Q: What does r2SCANh give for monoclinic double perovskite Sr$_{2}$YNbO$_{6}$?
A: The enthalpy of formation is -3.40 eV per atom.

Q: What does r2SCAN-L give for tetragonal BaCuTeF (P4/nmm)?
A: The volume per atom is 23.0 Å³ per atom.

Task: estimate the LAK result for cubic BaTiO$_{3}$.
Answer: second-order elastic constant C$_{33}$ 303 GPa, second-order elastic constant C$_{44}$ 133 GPa and second-order elastic constant C$_{66}$ 133 GPa
As measured, BaTiO3 (Pm-3m) has a C44 of 119 GPa (cubic).

Task: estimate the rev-vdW-DF2 result for A15 V$_{3}$Sn.
Answer: volume per atom 15.0 Å³ per atom
Measurements on V3Sn (Pm-3n) find a volume of 15.44 Å³/atom (diffraction).

Task: estimate the DFT-r2SCAN result for Pd2TiIn (Fm-3m).
Answer: enthalpy of formation -0.62 eV per atom

Task: estimate the BLYP result for KF (Fm-3m) (remark: without LO-TO splitting).
Answer: top zone-centre optical mode 162 cm⁻¹
When it is measured, the highest zone-centre phonon is 185.8 cm⁻¹.

Task: estimate the optB86b-vdW result for Bi12GeO20 (I23).
Answer: lattice parameter a 10.170 Å
As measured, it has a = 10.146 Å (body-centred cubic).

Q: What does BEEF-vdW give for 1T-VSe2 (P-3m1)?
A: The lattice parameter a is 3.423 Å and the c-axis length is 6.568 Å.
Measurements on it find a = 3.348, c = 6.122 Å (CdI2 type).